First-principles data

1. AuRhSrBa3 (space group Pmm2, No. 25): r²SCAN (remark: doubtful: the cell and its end members may not have kept one structure) energy of mixing from Sr4RhAu and Ba4RhAu in the P4/mmm structure 3.380 meV/atom
2. FeN2 (space group Pnnm, No. 58): MS1 density of states within about 0.4 eV of the Fermi level 0.484 states/eV per atom, largest spin moment on one atom 0.000 μB
3. La2SiO5 (space group P21/c, No. 14), hafnium atom occupying a lanthanum lattice site (Hf(La)) (7-fold site), 1 out of 8: r²SCAN (remark: doubtful: two programs disagree under PBEsol) substitution energy 2.51 eV
4. Pb4SnSe2Te3 (space group C2/m): SevenNet-l3i5 (machine-learned potential) volume 32.6 Å³/atom
5. AgAlSe2 (space group R-3m), (10-10) surface, 4.3 Å film: GGA-PBEsol calculated band gap 0.00 eV; vs experimental value: bulk AgAlSe2 (I-42d): band gap 2.7 eV (powder, diffuse reflectance)
6. GeSi13 (space group R3, No. 146), neutral hydrogen in an interstitial position (H(i)), supercell of 28 atoms, under silicon-rich conditions: HSE (remark: doubtful: it includes the strain energy of another functional's geometry) formation energy 1.80 eV
7. (110)-oriented Al5Co4Nb surface (space group P4/mmm, No. 123), 4.0 Å thick layer: HSE work function 4.44 eV
8. PdV3N (space group R-3m, No. 166): WC density of states within about 0.4 eV of the Fermi level 1.008 states/eV per atom
9. ordered W0.5Mo0.5Al (space group P4mm, No. 99), neutral tungsten-on-molybdenum antisite defect (W(Mo)), 32-atom supercell, referenced to the pure elements: HSE (remark: doubtful: it includes the strain energy of another functional's geometry) formation energy 0.30 eV
10. Sc2Se3 (space group R-3m): rVV10 hole mass (harmonic mean over directions) 0.720 m_e, shear modulus (Hill average) 20.63 GPa, Young's modulus (Hill average) 52.31 GPa, elastic constant C11 96.84 GPa, elastic constant C12 26.44 GPa
11. W4C3Si (space group P63/mmc, No. 194): r²SCAN lattice constant a 3.084 Å, lattice constant c 22.50 Å
12. (100)-oriented HfO2 surface (space group C2/m, No. 12), 10.3 Å thick layer: HSE calculated band gap 5.66 eV; vs experimental value: bulk HfO2 (phase not stated): band gap 6.0 eV
13. RuCo2Ag (space group P3m1), (11-20) surface, 5.3 Å film: r²SCAN mean distance to the nearest neighbour 2.448 Å, distance between the film's outermost nuclei 4.438 Å, shortest distance between two atoms 2.320 Å
14. Ga5Ca3 (space group P21/m, No. 11), neutral hydrogen in an interstitial position (H(i)), supercell of 32 atoms, under gallium-rich conditions: r²SCAN formation energy -0.15 eV
15. (100)-oriented TiScN surface (space group Pnma, No. 62), 10.6 Å thick layer: r²SCAN (remark: doubtful: the cells may differ in a second way, such as a distortion that only some of them made, so their differences needn't come from the stated change) density of states within about 0.2 eV of the Fermi level 0.686 states/eV per atom
16. (110)-oriented CuAg4 surface (space group P4/mmm, No. 123), 6.1 Å thick layer: HSE calculated band gap 0.00 eV
17. (010)-oriented Y6AsSe5 surface (space group C2/m, No. 12), 18.1 Å thick layer: HSE density of states within about 0.2 eV of the Fermi level 0.382 states/eV per atom
18. GaMo6Si (space group Pm-3, No. 200), indium atom occupying a silicon lattice site (In(Si)), 1 out of 4: GGA-PBEsol substitution energy 2.14 eV
19. wurtzite BeO (space group P63mc), P substituting for O, 4.17% P: HSE calculated widest gap near the Fermi level 4.987 eV, calculated gap between filled and empty levels 1.129 eV, net spin moment of the cell 1 μB, largest spin moment on one atom 0.341 μB; vs experimental value: undoped BeO (wurtzite, P63mc): band gap 10.6 eV
20. CrSi4P4 (space group P1, No. 1), neutral silicon vacancy (V(Si)) (site 4 of 4), 36 atoms per supercell: HISS density of states within about 0.4 eV of the Fermi level 0.081 states/eV per atom, spin polarisation near the Fermi level -90.54 %, net spin moment of the cell 12 μB, largest spin moment on one atom 3.325 μB
21. AgPt3 (space group I4/mmm, No. 139), lead atom occupying a silver lattice site (Pb(Ag)), 11.1% Pb substitution: r2SCAN+SOC density of states within about 0.4 eV of the Fermi level 0.974 states/eV per atom
22. MnYMg14 (space group P-6m2, No. 187), neutral magnesium vacancy (V(Mg)) (next to 10 Mg and 2 Y), 32 atoms per supercell: HSE density of states within about 0.4 eV of the Fermi level 0.424 states/eV per atom, spin polarisation near the Fermi level -2.89 %, net spin moment of the cell 9.525 μB
23. (11-20)-oriented ScY3C2Se2 surface (space group P3m1, No. 156), 3.7 Å thick layer: HSE mean distance to the nearest neighbour 2.338 Å, distance between the film's outermost nuclei 2.503 Å, shortest distance between two atoms 2.091 Å
24. PdNi4, (110) film, about 9 Å thick ({100} on the underlying cubic axes), with Fe for the outermost Pd: r²SCAN density of states within about 0.2 eV of the Fermi level 1.114 states/eV per atom, spin polarisation near the Fermi level -72.22 %, largest spin moment on one atom 3.338 μB
25. Au3RbSe2 (space group P-3m1, No. 164): vdW-DF bulk modulus 14 GPa
26. (110)-oriented HfY4N5 surface (space group I4/m, No. 87), 5.3 Å thick layer: HSE12s density of states within about 0.2 eV of the Fermi level 0.254 states/eV per atom
27. (100)-oriented NbTi2B4 surface (space group Immm, No. 71), 7.6 Å thick layer: HSE12+SOC (remark: doubtful: it includes the strain energy of another functional's geometry) surface energy 3.76 J/m2
28. HfRh6Al5 (space group C2/m): GGA-PBEsol density of states within about 0.4 eV of the Fermi level 0.376 states/eV per atom
29. Au2BrI (space group P42cm), sheet, 2 layers: rVV10 (remark: doubtful) ionization energy 4.55 eV
30. CoScBN (space group P4/nmm, No. 129): HSE (remark: doubtful: it includes the strain energy of another functional's geometry) formation energy -1.01 eV/atom
31. Pd2AuAg2In2 (space group C2/m), (110) surface, 11.3 Å film: GGA-PBEsol work function 4.23 eV
32. (010)-oriented NiSr2Ge2 surface (space group C2/m, No. 12), 4.3 Å thick layer: GGA-PBEsol work function 2.52 eV